DFT results

Crystal & Space group & System & Theory & Remark & Result & lab value \\
\hline
rhombohedral Al$_2$PSb & #160 & at 8 GPa & r²SCAN & - & theoretical smallest direct gap 1.091 eV & - \\
RuNiCu4Al6 & P2/m & - & GGA-PBEsol & - & volume 13.5 Å³ per atom & - \\
orthorhombic CdGeAs$_2$ & #38 & +2% biaxial strain in the (001) plane & SevenNet-0 (machine-learned potential) & - & energy relative to the unstrained cell 1.668 meV/atom; mean in-plane stress, positive in tension 0.498 GPa & - \\
rhombohedral BiSbSTe$_2$ & #160 & - & r²SCAN+D3(BJ) & - & lattice constant a 4.205 Å; lattice constant c 59.88 Å; density 6.714 g/cm³; mean distance to the nearest neighbour 2.961 Å & - \\
InBAs2 & P3m1 & - & GGA-PBEsol & - & volume 20.2 Å³ per atom & - \\
hexagonal MnS & #194 & +3.38% shear strain between [1-100] and [0001] & GGA-PBEsol & - & density of states at the Fermi level 0.048 states/eV per atom; largest spin moment on one atom 3.890 μB & unstrained MnS (α, Fm-3m): ordered moment 5 μB (for Mn, low temperature, neutron diffraction) \\
rhombohedral InGa$_5$N$_6$ & #146 & - & GFN1-xTB (tight binding) & - & volume 13.6 Å³ per atom & - \\
HfS2 & Pca21 & - & DFT-LDA & - & hole mass (harmonic mean over directions) 0.358 m_e & - \\
tetragonal W$_2$CoAl$_5$ & #123 & +0.5% uniaxial strain along [100] & PW91 & - & volume 14.8 Å³ per atom & - \\
orthorhombic AgAl & #59 & +2.4% biaxial strain in the (010) plane & r²SCAN & doubtful: it includes the strain energy of another functional's geometry & energy relative to the unstrained cell 9.766 meV/atom & - \\
trigonal W$_3$MoS$_6$Se$_2$ & #156 & +1.5% uniaxial strain along [11-20] & GFN1-xTB (tight binding) & - & hole mass (harmonic mean over directions) 0.699 m_e; energy relative to the unstrained cell 2.100 meV/atom; uniaxial stress, positive in tension 2.514 GPa & - \\
cubic LaB$_6$ & #221 & - & MACE-MPA-0 (machine-learned potential) & - & shear modulus (Hill average) 104.3 GPa; Young's modulus (Hill average) 267.0 GPa; elastic constant C11 417.9 GPa; elastic constant C12 94.19 GPa; elastic constant C44 77.15 GPa; Poisson's ratio (Hill average) 0.280 & Young's modulus 400 GPa, C11 474 GPa (single crystal, 200 K, ultrasonic), C12 18.2 GPa (single crystal, 300 K, sound velocity), C44 84 GPa (single crystal, 200 K, ultrasonic), Poisson's ratio 0.2 \\
cubic MgS & #216 & - & r²SCAN & - & lattice constant a 5.663 Å; density 2.062 g/cm³; mean distance to the nearest neighbour 2.452 Å; shortest distance from Mg to its first shell of neighbours 2.452 Å; longest distance from Mg to its first shell of neighbours 2.452 Å & a = 5.62 Å (zincblende); MgS (Fm-3m): density 2.68 g/cm³ (pycnometry) \\
hexagonal Pd$_3$Co$_3$GeSi$_2$ & #174 & no spin & GGA-PBE & - & volume 13.0 Å³ per atom & - \\
monoclinic Hf$_2$TiGeO$_8$ & #8 & - & HSEsol & - & theoretical band gap 4.67 eV & - \\
rhombohedral Pb$_2$HgGa$_2$O$_6$ & #166 & - & MACE-MPA-0 (machine-learned potential) & - & formation energy -1.20 eV per atom & - \\
rhombohedral VNbSiN & #160 & - & GGA-PBEsol & - & volume 12.4 Å³ per atom & - \\
ZnSiSb2 & R3m & - & PBE+D3(BJ) & - & density of states within about 0.2 eV of the Fermi level 0.205 states/eV per atom; mean Fermi velocity 4.803 10⁵ m/s & - \\
orthorhombic CaSnZr$_2$O$_6$ & #25 & - & DFT-LDA & doubtful: it includes the strain energy of another functional's geometry & formation energy -3.17 eV per atom & - \\
hexagonal Ti$_2$Co$_2$GeSi & #174 & - & r²SCAN & - & density of states within about 0.4 eV of the Fermi level 0.676 states/eV per atom & - \\
tetragonal Li$_2$La$_2$Si$_3$O$_{10}$ & #139 & - & DFT-LDA & - & theoretical band gap 2.63 eV & - \\
GaPO4 & I-4 & - & GGA-PBE & - & theoretical band gap 4.88 eV & GaPO4 (P3121): band gap 7.1 eV \\
orthorhombic BiSc$_2$F$_9$ & #65 & - & GGA-PBEsol & - & theoretical smallest direct gap 4.601 eV & - \\
orthorhombic Ge$_3$Sn$_3$N$_8$ & #44 & - & optB88-vdW & - & formation energy 0.02 eV per atom & - \\